hexagonal LiO (P6_3/mmc, no. 194), substitutional Ti on the Li site (site 2 of 2), 1 out of 16
functional: r2SCAN+SOC
computed widest band gap in the vicinity of the Fermi level: 1.861 eV
computed occupied-unoccupied gap: 0.031 eV
experimental value: undoped LiO (P63/mmc): optical gap = 3.0 eV (powder, 295 K, UV/Vis diffuse reflectance)

tetragonal Pb3O4, substitutional Rh on the Pb site (6-fold site), 1 out of 12
functional: DFT-PBEsol
computed widest band gap in the vicinity of the Fermi level: 0.488 eV
computed occupied-unoccupied gap: 0.000 eV
experimental value: undoped Pb3O4 (red lead, P42/mbc): band gap = 2.14 eV

barium indium telluride BaIn2Te4 (Cccm, no. 66), substitutional P on the Te site (site 1 of 2), 1 out of 16
functional: DFT-HSE06
computed widest band gap in the vicinity of the Fermi level: 0.931 eV
computed occupied-unoccupied gap: 0.931 eV
net magnetic moment of the simulation cell (spin only): 1 Bohr magnetons
max. atomic spin moment ms: 0.526 Bohr magnetons

AlBAs2 (R3m, no. 160), neutral As-on-Al antisite defect (site 2 of 2), periodic cell with 72 atoms
functional: DFT-HSE06
computed widest band gap in the vicinity of the Fermi level: 1.061 eV
computed occupied-unoccupied gap: 1.061 eV